Formula, Symmetry, Case, experimental value, Theory, Remark, Result
cubic cesium silver indium chloride, -, +2% uniaxial strain along [111], -, DFT-PBEsol, doubtful, mean high-frequency relative permittivity 3.973; mean long-wavelength refractive index 1.993
La2FeAl8, P4/mmm, -, -, r2SCAN+rVV10, -, density of electronic states g(E) within roughly 0.4 eV on either side of the Fermi level 0.414 states/eV per atom
ScTaO4, I-4m2, -, -, DFT-PBE, -, K0 168 GPa
manganese chloride, "C2/m, no. 12", -1% biaxial strain in the (001) plane, -, rev-vdW-DF2, -, highest spin moment of any atom 4.394 μ_B; E_strained − E_unstrained 1.312 meV/atom; direction-averaged in-plane stress σip (positive for tension) -0.766 GPa
Sb₂GeO₅, "Cmc2₁, no. 36", -, -, MACE-MPA-0+D3(BJ) (machine-learned potential), -, K0 59 GPa
ordered Sn₀.₅Si₀.₅O₂, "Pmn2₁, no. 31", -, -, HSE06@PBE, -, theoretical Eg 3.54 eV
Mg₂SbI, "R3m, no. 160", -, -, r2SCAN+D3(BJ), -, theoretical Eg 0.73 eV
Li₅TaO₅, "C2/m, no. 12", -, -, LAK, -, volume 9.9 Å³/atom
D022 MoAl₃, -, -0.8% uniaxial strain along [110], unstrained MoAl3 (Cm): volume 15.11 Å³/atom (diffraction), EAM (force field), doubtful: it relaxed to a cell whose proportions differ from the given one's by over 8%, volume 17.0 Å³/atom
In₂GaAlSe₆, -, two-dimensional structure, -, GLLB-SC, -, me* 0.35 m0
FeCoB₂, "I4̄m2, no. 119", -, -, SevenNet-l3i5 (machine-learned potential), -, shear modulus (VRH average) 91.58 GPa; E_VRH 241.9 GPa; elastic modulus C11 319.7 GPa; elastic modulus C12 199.5 GPa; elastic modulus C13 171.4 GPa; elastic modulus C33 305.8 GPa
Li6NCl3, I4/m, on the lattice of Li6NBr3, -, PBEsol+D3(BJ), -, direction-averaged hole mass mh (harmonic mean) 3.687 m0
ordered InSe₀.₇₅S₀.₂₅, "P3m1, no. 156", +1% biaxial strain in the (0001) plane, -, MACE-MPA-0+D3(BJ) (machine-learned potential), -, E_strained − E_unstrained 1.596 meV/atom; direction-averaged in-plane stress σip (positive for tension) 0.860 GPa
ordered Si₀.₅Ge₂.₅N₄, "Pm, no. 6", -, -, PET-OMat-S (machine-learned potential), -, volume 12.3 Å³/atom
CuSnAlAs₂, "Pmmm, no. 47", -, -, DFT (LDA), doubtful, Fermi-level density of states 0.455 states/eV per atom
La₂CrFeO₆, "P4/mmm, no. 123", -, -, DFT-PBE, not the ground state, theoretical Eg 0.00 eV
BaZn2PAs, P4mm, -, -, PET-MAD-S 1.6 (machine-learned potential), -, lowest optical phonon frequency at Γ (imaginary shown as negative) 60.76 1/cm
AlBNP, R3m, -, -, PET-OMAD-S (machine-learned potential), -, E_form -0.81 eV/atom
Cd₃Al₂Ge₃C₂, "P6̄m2, no. 187", at 3 GPa, -, DFT-PBEsol, -, volume 17.9 Å³/atom
Al2AsSb, R3m, +0.8% biaxial strain in the (10-10) plane, -, revPBE+D3(BJ), -, volume 25.5 Å³/atom
PtPd₂Ni₃Si₃, "Pm, no. 6", -1% biaxial strain in the (001) plane, -, MACE-MPA-0 (machine-learned potential), -, volume 13.0 Å³/atom
Ti₅Nb₂N₇, "C2/m, no. 12", +2.25% biaxial strain in the (010) plane, -, DFT-PBE, -, a-axis lattice constant 10.33 Å; cell length b 2.992 Å; unit-cell parameter c 9.329 Å; density 6.057 g/cc; mean nearest-neighbor separation 2.140 Å; minimum first-shell coordination distance d_min of N 2.112 Å
ZrWO5, I4mm, -, -, DFT-PBE, -, E_form -2.57 eV/atom
PtMoSe₄, "P3̄m1, no. 164", -, -, DFT (r2SCAN), "doubtful: the average over energy may be far from the value at the Fermi level itself, and can even change the other way", density of electronic states g(E) within roughly 0.2 eV on either side of the Fermi level 0.220 states/eV per atom
ordered PbCl₀.₄Br₁.₆, "P4/n, no. 85", -, -, DFT (r2SCAN), -, volume 30.6 Å³/atom
MgNiFe₄O₈, "R3m, no. 160", -, "MgNiFe4O8 (alloy, Fd-3m): saturation moment per atom 0.2132 μB (nanostructure, 5 K, SQUID saturation magnetization)", hybrid DFT (HSE06), not the ground state, total magnetic moment per atom 1.57 μB/atom
mercuric sulfide, "P3₂21, no. 154", -, "band gap 2.0 eV (hexagonal, 300 K)", optB88-vdW, -, theoretical Eg 0.71 eV
calcite-type vanadium borate, -, -1.2% biaxial strain in the (0001) plane, -, DFT-PBEsol, -, theoretical Eg 0.00 eV
VSnSe₄, -, "two-dimensional structure, -2% uniaxial strain along a shortest lattice vector", -, DFT (LDA), -, density of electronic states g(E) within roughly 0.2 eV on either side of the Fermi level 0.361 states/eV per atom
Rh2O3(II)-type gallium(III) oxide, -, -, "Ga2O3 (C2/m): volume 10.44 Å³/atom (273 K, diffraction)", SevenNet-0 (machine-learned potential), -, volume 9.8 Å³/atom
ZrCl4, P2/c, -, "a = 6.361, b = 7.407, c = 6.256 Å (X-ray diffraction, on the paper's own axes), density 2.8 g/cm³ (298 K)", PBE+D3(BJ), -, a-axis lattice constant 6.326 Å; cell length b 7.406 Å; unit-cell parameter c 6.209 Å; density 2.809 g/cc; mean nearest-neighbor separation 2.395 Å; conventional unit cell angle β 108.7 degrees
Mn₂CoPdSb₂, "R3m, no. 160", -, -, PET-OMat-S (machine-learned potential), -, elastic modulus C44 41.34 GPa